Computed values

crystal & symmetry & case & experimental value & method & result \\
\hline
moschelite (mercurous iodide) & - & - & a = 4.94, c = 11.63 Å, density = 7.7 g/cm³ (tetragonal, X-ray density) & r2SCAN+D3(BJ) & lattice parameter a 4.933 Å; unit cell dimension c 11.77 Å; density ρ 7.593 g/cm^3; average nearest-neighbor distance 2.697 Å \\
Mg2SnBr6 & - & sheet & - & DFT (PBE) & lattice parameter a 3.997 Å; lattice parameter b 21.37 Å; average nearest-neighbor distance 2.736 Å; thickness between the outermost atoms 3.281 Å \\
InN$_3$Sc$_2$ & P$\bar{3}$m1 & - & - & DFT (PBEsol) & lattice parameter a 3.218 Å; unit cell dimension c 7.769 Å; density ρ 5.880 g/cm^3; average nearest-neighbor distance 2.246 Å \\
ordered Cd$_{0.5}$Zn$_{0.5}$MnTe$_2$ & Cm & - & - & DFT (PBEsol) & lattice parameter a 14.61 Å; lattice parameter b 4.436 Å; unit cell dimension c 7.715 Å; density ρ 5.383 g/cm^3; average nearest-neighbor distance 2.682 Å; lattice parameter β (conventional cell) 99.99 ° \\